formula, symmetry, system, theory, remark, result, experiment
(110) orthorhombic Re₂AlB₂ surface, Cmmm, 5.9 Å film, DFT (LDA), -, electronic DOS in a window of about ±0.2 eV centered on the Fermi energy 0.736 states/eV per atom, -
triclinic Re₃S₄Cl, P1̄, -, DFT (LDA), -, theoretical lowest direct bandgap 1.147 eV, -
TiCu, P-6m2, -, DFT-PBE, -, a 2.713 Å; unit-cell edge length c 4.565 Å; mass per unit volume 6.357 g/cm^3; mean distance to the closest neighbouring atom 2.713 Å; smallest interatomic separation 2.713 Å, TiCu (amorphous): density 6.25 g/cm³
trigonal Ba₃Ti₂NbO₉, P3̄m1, -, DFT-PBEsol, doubtful: it includes the strain energy of another functional's geometry, ΔE_f -3.15 eV per atom, -
CaHfNi2C2, P-4m2, "neutral Ca vacancy, 24-atom cell", DFT-PBE, -, electronic DOS in a window of about ±0.4 eV centered on the Fermi energy 0.516 states/eV per atom, -
tetragonal SnCuO₂, P4mm, "two-dimensional crystal, 2 layers", vdW-DF-cx, doubtful, WF 5.29 eV, -
trigonal ordered WS₀.₅Se₁.₅, P3m1, "vanadium-for-W substitution (next to 3 S and 3 Se), 1 in 8", r2SCAN+D3(BJ), -, a 3.273 Å; unit-cell edge length c 12.73 Å; avg. dopant–NN distance (6 neighbors) 2.425 Å; ΔV_atom/V_atom -0.757 %, -
Zn2SSe, P3m1, "neutral S vacancy (site 1 of 2), 32-atom cell", HSE06@PBE, -, theoretical maximum gap around the Fermi energy 2.284 eV; theoretical HOMO-LUMO energy gap ΔE_HL 2.284 eV, -
L12 TaCo3, Pm-3m, "(111) surface, 8.3 Å film", DFT-PBEsol, -, surface energy γ 3.09 J m⁻², -
V2CO2, I-4m2, "sheet, 2 layers", PBE+D3(BJ), -, electronic DOS in a window of about ±0.2 eV centered on the Fermi energy 0.769 states/eV per atom; degree of spin polarisation around E_F 47.91 %; maximum spin magnetic moment on a single atom 0.416 μ_B, -
(112̄0) rhombohedral NaCrSe₂ surface, R3̄m, 7.4 Å film, PBEsol+U, doubtful: it includes the strain energy of another functional's geometry, surface energy γ 0.74 J m⁻², -
zincblende tin carbide, F4̄3m, "Bi-for-Sn substitution (BiSn), 1 in 16", DFT-HSE06, -, theoretical maximum gap around the Fermi energy 1.018 eV; theoretical HOMO-LUMO energy gap ΔE_HL 0.000 eV, -
Ag3SnP7, P21/m, "(010) surface, 16.5 Å film", MACE-MPA-0 (machine-learned potential), -, surface energy γ 0.62 J m⁻², -
hexagonal NbWSe₄, P6̄m2, "Sb-for-Se substitution (SbSe) (next to 3 Nb), 1 in 16", DFT (LDA), doubtful: it includes the strain energy of another functional's geometry, substitution energy 1.68 eV, -
(100) orthorhombic GaAl₂As₃ surface, Imm2, 10.2 Å film, DFT-r2SCAN, doubtful: it includes the strain energy of another functional's geometry, surface energy γ 0.81 J m⁻², -
RhCo, Amm2, -, MACE-MPA-0 (machine-learned potential), -, ΔE_f 0.06 eV per atom, -
(100) orthorhombic ordered Cd₀.₅Hg₀.₅S surface, Pca2₁, 7.2 Å film, DFT-PBE, doubtful: it includes the strain energy of another functional's geometry, surface energy γ 0.21 J m⁻², -
hexagonal Lu (lutetium), P6₃/mmc, "(0001) slab, 5.5 Å film", revPBE, -, electronic DOS in a window of about ±0.2 eV centered on the Fermi energy 2.707 states/eV per atom, -
orthorhombic ordered RuP₀.₅As₀.₅, Pmc2₁, -, vdW-DF-cx, -, electronic DOS in a window of about ±0.2 eV centered on the Fermi energy 0.545 states/eV per atom, -
(100) monoclinic Ta₅VC₆ surface, C2/m, 19.8 Å film, DFT-r2SCAN, -, electronic DOS in a window of about ±0.2 eV centered on the Fermi energy 0.293 states/eV per atom, -
Li2Se, Immm, "Zn substituting for Li, under +0.5% of biaxial strain in the (110) plane, 12.5% Zn", PW91, "doubtful: the moment doesn't fit the electron count, so bands are partly filled on this k-mesh", total magnetic moment per cell 0.716 μ_B; maximum spin magnetic moment on a single atom 0.413 μ_B, -
orthorhombic ordered Ga₀.₂In₀.₈Sb, Imm2, -, DFT-r2SCAN, -, mass per unit volume 5.573 g/cm^3; mean distance to the closest neighbouring atom 2.768 Å; a 4.578 Å; lattice parameter b 22.89 Å; unit-cell edge length c 6.469 Å; average distance from In to its 4 nearest neighbors 2.832 Å, -
(100) monoclinic IrCoSi₂ surface, P2₁, 13.7 Å film, DFT-PBEsol, -, WF 4.86 eV, -
trigonal ordered GaSe₀.₇₅S₀.₂₅, P3m1, "neutral Ga-on-Se antisite defect (GaSe) (site 1 of 3), 32-atom cell, from the pure elements", MACE-MPA-0+D3(BJ) (machine-learned potential), -, formation energy 2.74 eV, -
SbNbSe₄, -, "two-dimensional crystal, under +3% of biaxial strain in its plane", DFT-PBEsol, -, electronic DOS in a window of about ±0.4 eV centered on the Fermi energy 0.285 states/eV per atom, -
trigonal ordered Si₀.₅Ge₀.₅, P3m1, "P-for-Si substitution (PSi) (site 4 of 4), 1 in 16", DFT (LDA), doubtful, total magnetic moment per cell 0.001 μ_B; maximum spin magnetic moment on a single atom 0.000 μ_B, -
trigonal CdZn₂Se₃, P3m1, -, PET-OMat-S+D3(BJ) (machine-learned potential), -, ΔE_f -0.60 eV per atom, -
2H epsilon-gallium(II) selenide, -, "two-dimensional crystal, 4 layers", HSE06@PBE, -, theoretical VBM–CBM gap 1.78 eV, "GaSe (monolayer, P-6m2): band gap 3.5 eV (monolayer, film, scanning tunnelling spectroscopy)"
orthorhombic VTiO₄, Cmmm, -, PET-OMat-S (machine-learned potential), -, mean atomic volume 10.5 Å^3/atom, -
α-Si3N4, P31c, "neutral N vacancy (site 4 of 4), 28-atom cell", PBE0, -, theoretical maximum gap around the Fermi energy 3.464 eV; theoretical HOMO-LUMO energy gap ΔE_HL 0.000 eV; total magnetic moment per cell 1 μ_B; maximum spin magnetic moment on a single atom 0.116 μ_B, "undoped Si3N4 (P31c): optical gap 5.6 eV (powder, diffuse reflectance edge)"
ZrTiO4, Pc, "(010) surface, 5.0 Å film", DFT-PBEsol, -, mean distance to the closest neighbouring atom 1.902 Å; height difference between the highest and lowest nuclei in the film 4.162 Å; smallest interatomic separation 1.821 Å, -
LiZnPSe4, I-4, -, PET-OMAD-S (machine-learned potential), -, mean atomic volume 24.3 Å^3/atom, -